Calculated properties

YMn3Al3GaO12 in R-3, spins up-up-down by DFT (r2SCAN) => largest on-site spin moment 3.281 μ_B, energy relative to the ferromagnetically initialized state -13.05 meV per Mn atom
alpha-oxygen (O), +2% uniaxial strain along [010] by rev-vdW-DF2 => largest on-site spin moment 0.808 μ_B
BaLa2MnS5 in I4/mcm, spins ferromagnetic by DFT-PBEsol => largest on-site spin moment 3.894 μ_B; vs expt.: BaLa2MnS5 (I4/mcm): ordered moment = 4.21 μB (for Mn, at 7 K, by neutron diffraction, on a powder)
C10H10FeN4O10 in P-1, at 3 GPa by B3LYP => largest on-site spin moment 3.564 μ_B
Na3PuO4 in Fmmm, +2.4% biaxial strain in the (001) plane by DFT-PBEsol => largest on-site spin moment 2.629 μ_B, elastic strain energy 5.839 meV/atom, average in-plane stress (tensile positive) 2.905 GPa
KRuO3 in P21/c by DFT (LDA) (remark: doubtful: the k-mesh, or the interpolation on it, may be too coarse) => largest on-site spin moment 0.142 μ_B
SrCuCrS3 in P21/m, spins up-up-down-down by DFT (LDA) => largest on-site spin moment 2.752 μ_B, ΔE relative to the FM-initialised state 42.35 meV per Cr atom
C14H24CoN2O15P4 in C2/c by rVV10 => largest on-site spin moment 2.571 μ_B
K3MnCl5 in I4/mcm, spins ferromagnetic by DFT (LDA) => largest on-site spin moment 4.168 μ_B
KMnVF6 in P312, -1% biaxial strain in the (0001) plane by DFT-PBEsol => largest on-site spin moment 4.522 μ_B, elastic strain energy -0.291 meV/atom, average in-plane stress (tensile positive) -0.428 GPa
Zn4MnSe4Te in I-4 by PBEsol+SOC => largest on-site spin moment 4.258 μ_B, largest magnitude of the atomic orbital moment μL 0.012 μ_B
LiFeBr2I2 in C2 by rSCAN => largest on-site spin moment 3.715 μ_B
YUO4 in P4/mmm, +1.6% biaxial strain in the (001) plane by MGGAC => largest on-site spin moment 1.155 μ_B
Cd2Mn2SSe3 in P1, -1.2% uniaxial strain along [001] by CAM-B3LYP => largest on-site spin moment 4.477 μ_B
K2MnI6 in Fm-3m by DFT-PBEsol => largest on-site spin moment 3.274 μ_B
K2LiCrH6 in P-3m1 by CAM-B3LYP => largest on-site spin moment 2.951 μ_B
AlFeO3 in R-3c by DFT (r2SCAN) => largest on-site spin moment 4.196 μ_B, optical transition energy (median) 5.922 eV
NpI3 in P63/m by MS0 => largest on-site spin moment 3.982 μ_B
MgV5O12 in C2 by hybrid DFT (HSE06) => largest on-site spin moment 1.898 μ_B
BaAu2VSe4 in I222, spins alternating (001) planes by hybrid DFT (HSE06) => largest on-site spin moment 1.149 μ_B
U2PN2 in I4/mmm by DFT-PBEsol (remark: doubtful: differences from other cells or methods may come from unequal k-meshes, smearings or other settings) => largest on-site spin moment 1.062 μ_B; vs expt.: U2PN2 (P-3m1): ordered moment = 1.7 μB (for U, 4 K, neutron diffraction)
SrMnIn3 in Pm-3m, -1% uniaxial strain along [001] by hybrid DFT (HSE06) => largest on-site spin moment 3.656 μ_B
MnO in Cm, at 2 GPa by DFT (r2SCAN) => largest on-site spin moment 4.321 μ_B; vs expt.: MnO (Fm-3m) at ambient pressure: ordered moment = 4.892 μB (for Mn, bulk)
LuVO3 in Pnma, at 10 GPa by hybrid DFT (HSE06) => largest on-site spin moment 1.844 μ_B; vs expt.: LuVO3 (Pnma) at ambient pressure: ordered moment = 1.2 μB (single crystal, for V, single-crystal neutron diffraction and spherical neutron polarimetry)
La2NiVO6 in R-3 by HSEsol (remark: not the ground state) => largest on-site spin moment 1.717 μ_B
CsRbNiBr5 in Imm2, on the lattice of CsRbNiCl5 by WC => largest on-site spin moment 0.681 μ_B
Rb2UBr6 in Fm-3m, +3% biaxial strain in the (001) plane by v2-sregTM => largest on-site spin moment 2.108 μ_B
MoPO5 in C2/c, at 4 GPa by PBEsol+SOC => largest on-site spin moment 0.842 μ_B, largest magnitude of the atomic orbital moment μL 0.051 μ_B
Ba2CaMnO6 in Fm-3m by hybrid DFT (HSE06) => largest on-site spin moment 2.942 μ_B
CsRbCdNiF6 in F-43m, spins alternating (111) planes by HISS => largest on-site spin moment 1.822 μ_B
CrO in P42/mmc, -2.4% biaxial strain in the (001) plane, other dimensions held by hybrid DFT (HSE06) => largest on-site spin moment 3.374 μ_B
MnGe3Te4 in R-3m by DFT-PBEsol => largest on-site spin moment 4.094 μ_B